compound	space group	system	method	result	measured
monoclinic Ba3F16Mg4Sr	Cm, monoclinic	temperature: 300, mass of: Sr, mass: 137.3	Boltzmann equation in r2SCAN, with Sr's mass set to 137.3	mean width of the phonons, as a share of their frequency, at 300 K by the Boltzmann equation in r2SCAN, with one element's mass changed 8.10 %	-
CaCo2P2	I4/mmm	-	r²SCAN	density 5.20 g/cm³; energy above competing phases -43 meV/atom; cohesive energy 4.51 eV/atom; states at Fermi level 0.43 per eV per atom	-
(01-14)-oriented trigonal C4Ta2Ti3 surface	P-3m1, trigonal	-	r²SCAN	surface energy 2.33 J/m²	-
orthorhombic Ge5Y3	-	-	phonons alone in r2SCAN, at 300 K	mean free path of electrons at 300 K in r2SCAN, with any correction for spin-orbit coupling 3.0 nm; phonon-limited resistivity at 300 K 123.08 μΩ cm	-
monoclinic Al3InSr2	Cm, monoclinic	-	r²SCAN	bulk modulus 46 GPa	-
Y4AsS3	Pm-3m	-	r²SCAN	density 4.96 g/cm³; energy above competing phases -2 meV/atom; cohesive energy 5.69 eV/atom; states at Fermi level 0.39 per eV per atom	-
Bi2Ga4O9	P21212	-	r2SCAN, of the electrons alone, at long wavelengths	birefringence 0.060; refractive index 2.077	Bi2Ga4O9 (Pbam): refractive index = 2.089 (at 580 nm, least principal value, prism method)
YMn2PN	Cmcm	-	r²SCAN	volume 13.9 Å³ per atom	-
orthorhombic Co5Ru	Amm2, orthorhombic	-	r²SCAN	formation energy 0.13 eV per atom	-
hexagonal niobium diboride	-	-	phonons alone in PBEsol, at 300 K	mean free path of electrons at 300 K 7.7 nm	-
BaPd5	P6/mmm	-	r²SCAN	formation energy -0.36 eV per atom	-
sulvanite-type Cu3TaS4	P-43m	-	phonons at Γ and the response to a field (r2SCAN)	static permittivity, as AMSET was given it 6.1; polar phonon's effective energy 48 meV	-